DFT results

Cd3ZnS2Se2 [Amm2], (010) surface, 10.5 Å film by GGA-PBEsol → calculated smallest direct gap 1.028 eV
monoclinic Br4CaRb2(110) surface [#12], 8.2 Å thick layer by HISS → calculated smallest direct gap 5.781 eV
monoclinic CuInMgTe3(010) surface [#8], 6.6 Å thick layer by GGA-PBEsol → calculated smallest direct gap 0.819 eV
AsO2 [Pnma] by HSEsol → calculated smallest direct gap 5.648 eV
monoclinic AsGaInN(010) surface [#8], 9.2 Å thick layer by HSE → calculated smallest direct gap 0.323 eV
FrAsSe3 [P21], (100) surface, 14.8 Å film by HSE → calculated smallest direct gap 1.442 eV
tetragonal HgSiTe4Tl2 [#121] by LDA (remark: doubtful: the gap is so narrow that the bands may be crossed or inverted) → calculated smallest direct gap 0.338 eV
monoclinic ordered Cd0.2Zn0.8S0.4Te0.6(010) surface [#8], 4.2 Å thick layer by HSE → calculated smallest direct gap 3.347 eV
KNa2P [Fm-3m], (110) surface, 5.1 Å film by LAK → calculated smallest direct gap 0.361 eV
rhombohedral PtSe2 [#166], two-dimensional crystal, number of layers: 2 by r2SCAN+D3(BJ) → calculated smallest direct gap 1.350 eV
CuP2BiSe6 [R-3] by HSEsol → calculated smallest direct gap 2.264 eV; vs experiment: CuP2BiSe6 (P-31c): band gap = 1.2 eV (powder, 295 K, diffuse reflectance)
rhombohedral Al3As5BIn(11-20) surface [#160], 3.9 Å thick layer by HSE → calculated smallest direct gap 2.286 eV
Ba2AuP [R3m] by BEEF-vdW → calculated smallest direct gap 1.055 eV
Cd2SnS2Se [P3m1], (11-20) surface, 9.9 Å film by HISS → calculated smallest direct gap 1.383 eV
ScAlN2 [P4/nmm] by SCAN+rVV10 → calculated smallest direct gap 0.620 eV
rhombohedral Al4As4SeZn [#160] by sX-LDA → calculated smallest direct gap 2.111 eV, hole mass (harmonic mean over directions) 0.315 m_e
corundum-type In2S3(11-20) surface, 13.1 Å thick layer by HSE12s → calculated smallest direct gap 1.453 eV; vs experiment: bulk In2S3 (β, I41/amd): smallest direct gap = 2.0 eV (300 K, optical)
tetragonal ordered PbSe0.4Te0.6 [#139] by HSE → calculated smallest direct gap 0.884 eV
orthorhombic Cu2S2SeSn(110) surface [#36], 17.3 Å thick layer by r²SCAN (remark: doubtful: the gap is so narrow that the bands may be crossed or inverted) → calculated smallest direct gap 0.141 eV
orthorhombic Bi2SSe2(010) surface [#62], 6.1 Å thick layer by HSE → calculated smallest direct gap 2.054 eV
brookite O2Ti(010) surface, 9.2 Å thick layer by HSE → calculated smallest direct gap 4.107 eV; vs experiment: bulk O2Ti (brookite, Pbca): band gap = 3.2 eV (direct)
trigonal ordered In0.25Al0.75As0.75Sb0.25(11-20) surface [#156], 10.4 Å thick layer by N12-SX → calculated smallest direct gap 1.829 eV
orthorhombic Br5Fr4Rb(100) surface [#71], 7.7 Å thick layer by HSE → calculated smallest direct gap 4.266 eV
Ga3BN2P2 [P3m1], (11-20) surface, 8.3 Å film by HSE → calculated smallest direct gap 1.573 eV